Simulation summary

Formula	Space group	Theory	Result	observed
Sc8AlInN10	P2/m	DFT (LDA)	shear modulus (Hill average) 157.7 GPa; Young's modulus (Hill average) 384.1 GPa; highest zone-centre vibration of the computed cell 688.9 cm⁻¹; energy of mixing from Sc4InN5 and Sc4AlN5 in the R-3m structure 12.11 meV/atom; Poisson's ratio (Hill average) 0.218; longitudinal speed of sound in a polycrystal 9.412 km/s	-
Pb2SeS	P4/mmm	AM05	shear modulus (Hill average) 30.27 GPa; Young's modulus (Hill average) 76.22 GPa; energy of mixing from PbS and PbSe in the Fm-3m structure 14.11 meV/atom; Poisson's ratio (Hill average) 0.259; longitudinal speed of sound in a polycrystal 3.455 km/s; transverse speed of sound in a polycrystal 1.970 km/s	-
Ba2Sn2HfZr3O12	Cm	MACE-MPA-0+D3(BJ) (machine-learned potential)	shear modulus (Hill average) 67.50 GPa; Young's modulus (Hill average) 175.0 GPa; highest zone-centre vibration of the computed cell 766.8 cm⁻¹; energy of mixing from BaSnZr2O6 and BaSnHf2O6 in the Pmm2 structure 0.391 meV/atom; Poisson's ratio (Hill average) 0.296; longitudinal speed of sound in a polycrystal 6.028 km/s	-
In3Al2P5	R3m	PET-MAD-S 1.6 (machine-learned potential)	shear modulus (Hill average) 36.35 GPa; Young's modulus (Hill average) 93.07 GPa; elastic constant C11 125.7 GPa; elastic constant C12 47.30 GPa; elastic constant C13 36.96 GPa; elastic constant C33 141.7 GPa	-
InAlGa2AsPSb2	Cm	SevenNet-l3i5 (machine-learned potential)	shear modulus (Hill average) 24.69 GPa; Young's modulus (Hill average) 63.85 GPa; highest zone-centre vibration of the computed cell 344.9 cm⁻¹; energy of mixing from InGa3AsPSb2 and InAl3AsPSb2 in the Cm structure -9.262 meV/atom	-
SiGe3O8	C2	DFT-PBEsol	shear modulus (Hill average) 26.34 GPa; Young's modulus (Hill average) 52.93 GPa; energy of mixing from SiO2 and GeO2 in the P41212 structure 7.060 meV/atom	-
PdNiGeSi	Pmn21	PET-OMat-S (machine-learned potential)	shear modulus (Hill average) 49.87 GPa; Young's modulus (Hill average) 133.3 GPa	-
TiRu2GeO8	Immm	SevenNet-0 (machine-learned potential)	shear modulus (Hill average) 68.40 GPa; Young's modulus (Hill average) 185.8 GPa; highest zone-centre vibration of the computed cell 744.1 cm⁻¹; energy of mixing from TiRu3O8 and TiGe3O8 in the Immm structure 46.49 meV/atom; Poisson's ratio (Hill average) 0.358; longitudinal speed of sound in a polycrystal 7.267 km/s	-
In4N3Cl3	Cm	DFT-PBEsol	shear modulus (Hill average) 12.33 GPa; Young's modulus (Hill average) 33.51 GPa; Poisson's ratio (Hill average) 0.359; longitudinal speed of sound in a polycrystal 3.382 km/s; transverse speed of sound in a polycrystal 1.586 km/s; elastic Debye temperature 193.9 K	-
Nb5CN4	I4/m	PET-OMat-S (machine-learned potential)	shear modulus (Hill average) 117.4 GPa; Young's modulus (Hill average) 309.6 GPa; elastic constant C11 490.3 GPa; elastic constant C12 216.5 GPa; elastic constant C13 128.2 GPa; elastic constant C33 630.5 GPa	-
SnSiO4	Pmmm	DFT (r2SCAN)	shear modulus (Hill average) 125.1 GPa; Young's modulus (Hill average) 321.1 GPa; Poisson's ratio (Hill average) 0.283; longitudinal speed of sound in a polycrystal 8.448 km/s; transverse speed of sound in a polycrystal 4.644 km/s; elastic Debye temperature 714.0 K	-
Na3LiBr3Cl	R3m	DFT-PBE	shear modulus (Hill average) 3.45 GPa; Young's modulus (Hill average) 9.65 GPa; highest zone-centre vibration of the computed cell 284.8 cm⁻¹; energy of mixing from Na3LiBr4 and Na3LiCl4 in the P-43m structure 1.949 meV/atom; Poisson's ratio (Hill average) 0.398; longitudinal speed of sound in a polycrystal 2.986 km/s	-
In2GaN3	Cmc21	DFT-PBE	shear modulus (Hill average) 64.39 GPa; Young's modulus (Hill average) 166.6 GPa	-
Hf2Zr3S10	C2/m	PET-OMAD-S+D3(BJ) (machine-learned potential)	shear modulus (Hill average) 32.81 GPa; Young's modulus (Hill average) 80.57 GPa; Poisson's ratio (Hill average) 0.228	-
bcc Na	-	PET-OMat-S (machine-learned potential)	shear modulus (Hill average) 2.63 GPa; Young's modulus (Hill average) 7.10 GPa; elastic constant C11 8.94 GPa; elastic constant C12 7.43 GPa; elastic constant C44 5.63 GPa; Poisson's ratio (Hill average) 0.351	shear modulus 2.53 GPa (bcc, 298 K), Young's modulus 6.8 GPa (bcc), C11 7.3 GPa (cubic, single crystal, 298 K, adiabatic), C12 6.3 GPa, C44 4.19 GPa (single crystal, 299 K, adiabatic), Poisson's ratio 0.342 (bcc)
Li3GdAg4	Im-3m	PET-OMat-S (machine-learned potential)	shear modulus (Hill average) 15.28 GPa; Young's modulus (Hill average) 40.85 GPa; highest zone-centre vibration of the computed cell 298.6 cm⁻¹; Poisson's ratio (Hill average) 0.336	-